Simulation summary

Calculations on antifluorite Na$_{2}$S [Fm$\bar{3}$m, #225] with revTPSS yield a polycrystalline shear modulus G of 17.9 GPa, an isotropic Young's modulus of 44.2 GPa, an effective isotropic Poisson ratio of 0.236, a C$_{11}$ of 53.5 GPa, a C$_{12}$ of 15.1 GPa and a C$_{13}$ of 15.1 GPa. When it is measured, the C11 is 81.4 GPa (antifluorite) and the C12 is 33.4 GPa (antifluorite).

Calculations on Ti$_{2}$AlC MAX phase [P6$_{3}$/mmc, #194] with vdW-DF2 yield a polycrystalline shear modulus G of 102 GPa, an isotropic Young's modulus of 240 GPa, an effective isotropic Poisson ratio of 0.176, a C$_{11}$ of 268 GPa, a C$_{12}$ of 53.4 GPa and a C$_{13}$ of 54.9 GPa. When Ti2AlC (P63/mmc) is measured, the shear modulus is 118 GPa, the Young's modulus is 277 GPa (MAX phase) and the Poisson's ratio is 0.169 (300 K, resonant ultrasound spectroscopy).

Calculations on Lu2O3 [Ia-3] with HSE06+D3 yield a polycrystalline shear modulus G of 75.8 GPa, an isotropic Young's modulus of 198 GPa, an effective isotropic Poisson ratio of 0.303, a C$_{11}$ of 252 GPa, a C$_{12}$ of 125 GPa and a C$_{13}$ of 125 GPa. In experiments on Lu2O3 (Ia-3), the shear modulus is 69.31 GPa (Mn2O3 type, polycrystal, 293 K, 96% dense, resonance), the Young's modulus is 204 GPa and the Poisson's ratio is 0.287 (293 K).

Calculations on CsCl-type TiFe with BEEF-vdW yield a polycrystalline shear modulus G of 100 GPa, an isotropic Young's modulus of 256 GPa, an effective isotropic Poisson ratio of 0.276, a C$_{11}$ of 380 GPa, a C$_{12}$ of 95.2 GPa and a C$_{13}$ of 95.2 GPa. As measured, it has a C11 of 310 GPa (B2 (CsCl type), ultrasonic resonance and velocity) and a C12 of 86 GPa (B2 (CsCl type), ultrasonic resonance and velocity).

With RPBE, we obtain for monoclinic MnB$_{4}$ [P2$_{1}$/c, #14] a polycrystalline shear modulus G of 233 GPa, an isotropic Young's modulus of 539 GPa, an effective isotropic Poisson ratio of 0.158, a C$_{11}$ of 503 GPa, a C$_{12}$ of 82.7 GPa and a C$_{13}$ of 96.4 GPa.

Calculations on spinel FeV$_{2}$O$_{4}$ with RPBE yield a polycrystalline shear modulus G of 38.7 GPa, an isotropic Young's modulus of 108 GPa, an effective isotropic Poisson ratio of 0.393, a C$_{11}$ of 205 GPa, a C$_{12}$ of 150 GPa and a C$_{13}$ of 150 GPa.

With optB88-vdW, we obtain for bcc Mo a polycrystalline shear modulus G of 115 GPa, an isotropic Young's modulus of 301 GPa, an effective isotropic Poisson ratio of 0.309, a C$_{11}$ of 461 GPa, a C$_{12}$ of 164 GPa and a C$_{13}$ of 164 GPa. In experiments on Mo (Im-3m), the shear modulus is 121 GPa (bcc), the Young's modulus is 325 GPa (293 K), the Poisson's ratio is 0.307, the C11 is 464.8 GPa (bcc, 298 K) and the C12 is 176 GPa (bcc).

With RPBE, we obtain for LuNi2B2C [I4/mmm] a polycrystalline shear modulus G of 72.1 GPa, an isotropic Young's modulus of 191 GPa, an effective isotropic Poisson ratio of 0.322, a C$_{11}$ of 263 GPa, a C$_{12}$ of 146 GPa and a C$_{13}$ of 122 GPa. In the lab, it shows a C11 of 293.9 GPa (77 K, ultrasonic phase method) and a C12 of 163.4 GPa (77 K, ultrasonic phase method).

With revTPSS, we obtain for B1 CaO a polycrystalline shear modulus G of 78.7 GPa, an isotropic Young's modulus of 191 GPa, an effective isotropic Poisson ratio of 0.212, a C$_{11}$ of 221 GPa, a C$_{12}$ of 55.0 GPa and a C$_{13}$ of 55.0 GPa. In the lab, it shows a shear modulus of 76.1 GPa (lime, polycrystal, 298 K, 98% dense, ultrasonic interferometry), a Young's modulus of 200 GPa (ceramic), a Poisson's ratio of 0.223 (rock salt, 273 K, Hill average of single-crystal constants, ultrasonic pulse), a C11 of 223 GPa (NaCl type, single crystal, 298 K) and a C12 of 60 GPa (lime, single crystal, 298 K).

With HSEsol, we obtain for CaCu5-type LaNi5 [P6/mmm] a polycrystalline shear modulus G of 57.5 GPa, an isotropic Young's modulus of 152 GPa, an effective isotropic Poisson ratio of 0.322, a C$_{11}$ of 223 GPa, a C$_{12}$ of 130 GPa and a C$_{13}$ of 84.1 GPa. When LaNi5 (P6/mmm) is measured, the shear modulus is 59.2 GPa (ultrasound), the Young's modulus is 162.8 GPa (0 K, resonant ultrasound), the Poisson's ratio is 0.31 (ultrasound), the C11 is 190 GPa (hexagonal), the C12 is 96.9 GPa (hexagonal) and the C13 is 84.8 GPa (hexagonal).

Calculations on rock-salt NaF [Fm$\bar{3}$m, #225] with optB88-vdW yield a polycrystalline shear modulus G of 33.8 GPa, an isotropic Young's modulus of 82.9 GPa, an effective isotropic Poisson ratio of 0.227, a C$_{11}$ of 111 GPa, a C$_{12}$ of 20.3 GPa and a C$_{13}$ of 20.3 GPa. Experimentally, it has a shear modulus of 31 GPa (polycrystal, 298 K), a Young's modulus of 79.01 GPa (single crystal), a Poisson's ratio of 0.24 (cubic, polycrystal, 293 K), a C11 of 97 GPa (NaCl type, single crystal, 300 K) and a C12 of 24.4 GPa (rock-salt).

Calculations on zinc-blende GaAs with SCAN yield a polycrystalline shear modulus G of 47.1 GPa, an isotropic Young's modulus of 116 GPa, an effective isotropic Poisson ratio of 0.233, a C$_{11}$ of 117 GPa, a C$_{12}$ of 50.3 GPa and a C$_{13}$ of 50.3 GPa. In the lab, it shows a shear modulus of 46.6 GPa, a Young's modulus of 117 GPa, a Poisson's ratio of 0.24, a C11 of 122.1 GPa (zincblende) and a C12 of 53.84 GPa (single crystal, 298 K).

With PBE, we obtain for rhombohedral Bi$_{2}$Se$_{3}$ [R$\bar{3}$m, #166] a polycrystalline shear modulus G of 7.58 GPa, an isotropic Young's modulus of 18.6 GPa, an effective isotropic Poisson ratio of 0.224, a C$_{11}$ of 62.8 GPa, a C$_{12}$ of 16.3 GPa and a C$_{13}$ of 2.4 GPa. In experiments on Bi2Se3 (R-3m), the Young's modulus is 70 GPa (film, on c-plane sapphire, approximate, Berkovich nanoindentation).

Calculations on perovskite KMgF$_{3}$ with vdW-DF2 yield a polycrystalline shear modulus G of 45.3 GPa, an isotropic Young's modulus of 112 GPa, an effective isotropic Poisson ratio of 0.237, a C$_{11}$ of 130 GPa, a C$_{12}$ of 41.4 GPa and a C$_{13}$ of 41.4 GPa. When it is measured, the shear modulus is 47 GPa (cubic perovskite), the Poisson's ratio is 0.233 (perovskite, single crystal, 293 K, Hill average of single-crystal constants, ultrasonic pulse), the C11 is 138.5 GPa (298 K, ultrasonic pulse superposition) and the C12 is 44.1 GPa (298 K, ultrasonic pulse superposition).

With revPBE, we obtain for filled skutterudite CeFe4P12 [Im-3] a polycrystalline shear modulus G of 129 GPa, an isotropic Young's modulus of 303 GPa, an effective isotropic Poisson ratio of 0.172, a C$_{11}$ of 337 GPa, a C$_{12}$ of 62.0 GPa and a C$_{13}$ of 62.0 GPa.

Calculations on orthorhombic BiMn$_{2}$O$_{5}$ [Pbam, #55] with r2SCAN+U yield a polycrystalline shear modulus G of 72.0 GPa, an isotropic Young's modulus of 185 GPa, an effective isotropic Poisson ratio of 0.287, a C$_{11}$ of 159 GPa, a C$_{12}$ of 105 GPa and a C$_{13}$ of 91.1 GPa.